DFT results

With N12, we obtain for AuScSn5 (P4/mmm) a formation energy of -0.22 eV per atom.
Calculations on C4H8N2O2Se (P-1) with HISS yield a calculated smallest direct gap of 3.862 eV and a hole mass (harmonic mean over directions) of 3.890 m_e.
Calculations on GeNiV (P-6m2) ([0001]–[1-100] shear strain: +3%) with r2SCAN meta-GGA yield a density of states within about 0.2 eV of the Fermi level of 0.998 states/eV per atom, a mean Fermi velocity of 1.909 10⁵ m/s, an energy relative to the unstrained cell of 2.784 meV/atom and a shear stress of 2.351 GPa.
With rev-vdW-DF2, we obtain for Pt3Se5Te3Zr (P3m1) ([11-20]–[1-100] shear strain: +2.25%) a calculated band gap of 0.00 eV.
With HSE06 hybrid DFT, we obtain for AsCdGdO (P4/nmm) (biaxial ε_∥ = -1.6%, (001) plane) a largest spin moment on one atom of 6.850 μB.
With HSE06+D3(BJ), we obtain for As4S3Se2 (C2/c) (remark: doubtful) an extinction coefficient at 589 nm of 0.191.
Calculations on GeMnTe3 (R-3) (ferromagnetic (10-10) planes stacked antiferromagnetically) with rev-vdW-DF2 yield a volume of 27.2 Å³ per atom.
With WC, we obtain for Na3NiO2 (P42/mnm) (FM state) a net magnetic moment of 0.17 μB per atom.
With DFT-LDA, we obtain for LiScNiSi (F-43m) a hole mass (harmonic mean over directions) of 0.441 m_e, a shear modulus (Hill average) of 87.97 GPa, a Young's modulus (Hill average) of 215.2 GPa, an elastic constant C11 of 222.5 GPa and an elastic constant C12 of 83.28 GPa.
With DFT-LDA, we obtain for CaCuO2 (Cmmm) (biaxial ε_∥ = -3%, (010) plane) a density of states within about 0.2 eV of the Fermi level of 0.266 states/eV per atom.
With WC, we obtain for RuPtAgAl (F-43m) (remark: doubtful: the smearing may have much effect on the result) a mean Fermi velocity of 2.184 10⁵ m/s and a largest spin moment on one atom of 0.000 μB.
With r2SCAN+rVV10, we obtain for C10H6Ga2F4N4 (C2/m) (remark: doubtful: it includes the strain energy of another functional's geometry) a formation energy of -0.39 eV per atom.
With MACE-MPA-0 (machine-learned potential), we obtain for Ni4Ta (I4/m) a volume of 12.1 Å³ per atom.
With DFT (PBEsol), we obtain for Mo4NbNi (Cmmm) a density of states within about 0.2 eV of the Fermi level of 1.151 states/eV per atom, a shear modulus (Hill average) of 76.95 GPa, a Young's modulus (Hill average) of 208.4 GPa, a Poisson's ratio (Hill average) of 0.354, a longitudinal speed of sound in a polycrystal of 5.869 km/s and a transverse speed of sound in a polycrystal of 2.790 km/s.
With r2SCAN meta-GGA, we obtain for Cs3Se4Ta (I-42m) (remark: without LO-TO splitting) a highest zone-center phonon frequency of 273 cm⁻¹.
Calculations on UAgGa (P63/mmc) with HSE06 hybrid DFT (remark: doubtful: it includes the strain energy of another functional's geometry) yield a formation energy of -0.29 eV per atom.
Calculations on CrO (P42/mmc) with DFT (PBEsol) (remark: doubtful) yield a hole mass (harmonic mean over directions) of 6.072 m_e.
Calculations on AsBiTl2 (I-42d) with SevenNet-0 (machine-learned potential) yield a volume of 37.6 Å³ per atom.
Calculations on CoMn2Sn (F-43m) with LAK yield a net magnetic moment of 2.25 μB per atom. In experiments on CoMn2Sn (F-43m), the saturation moment per atom is 0.745 μB (polycrystal, 5 K, SQUID).
Calculations on Ba2AgLiTe2F2 (P-4m2) (+4.5% shear strain between [001] and [100]) with DFT-LDA yield a calculated smallest direct gap of 1.794 eV.
Calculations on CdP2Sn chalcopyrite (biaxial ε_∥ = +1.5%, (001) plane) with r2SCAN meta-GGA yield an energy relative to the unstrained cell of 2.767 meV/atom and a mean in-plane stress, positive in tension of 1.196 GPa.
Calculations on Cu2RuSc4Zn (R-3m) with HSEsol yield a volume of 16.9 Å³ per atom.
Calculations on F6InY (R-3) with DFT (PBEsol) (remark: doubtful) yield a hole mass (harmonic mean over directions) of 4.299 m_e.
Calculations on Ir7RhNi2 (P3m1) (+3% uniaxial strain along [0001]) with r2SCAN meta-GGA (remark: doubtful: the average over energy may be far from the value at the Fermi level itself, and can even change the other way) yield a density of states within about 0.2 eV of the Fermi level of 1.416 states/eV per atom.
With PBEsol+SOC, we obtain for GaLaO3 (Pm-3m) a calculated smallest direct gap of 3.494 eV. Experimentally, GaLaO3 (Pnma) has a band gap of 4.4 eV.
Calculations on ilmenite-type O3SnZn (R-3) (uniaxial strain ε = +1% along [0001]) with PBE0@PBE yield a calculated smallest direct gap of 4.128 eV. Measurements on unstrained O3SnZn (R-3) find an optical gap of 3.7 eV (at an unstated temperature, by optical absorption).
With r2SCAN meta-GGA, we obtain for CdZnTe2 (Pmm2) a volume of 31.8 Å³ per atom.
Calculations on CdRhF6 (P-31c) with r2SCAN meta-GGA yield a calculated band gap of 0.33 eV.
Calculations on Hf3Ti2Se7Te3 (P3m1) with r2SCAN+D3(BJ) yield a volume of 25.4 Å³ per atom.
With DFT-LDA, we obtain for I6SnSr2 (R-3m) (at 3 gigapascals) a calculated smallest direct gap of 1.908 eV.
With mBEEF, we obtain for Al3O14SbSi2Sr3 (P321) ((0001)-plane biaxial strain: +1.5%, cell clamped out of plane) a calculated band gap of 4.86 eV.
With r2SCAN meta-GGA, we obtain for monteponite (CdO) (uniaxial strain ε = +1.5% along [001]) a volume of 13.3 Å³ per atom. In the lab, unstrained CdO (Fm-3m) shows a volume of 12.95 Å³/atom (diffraction).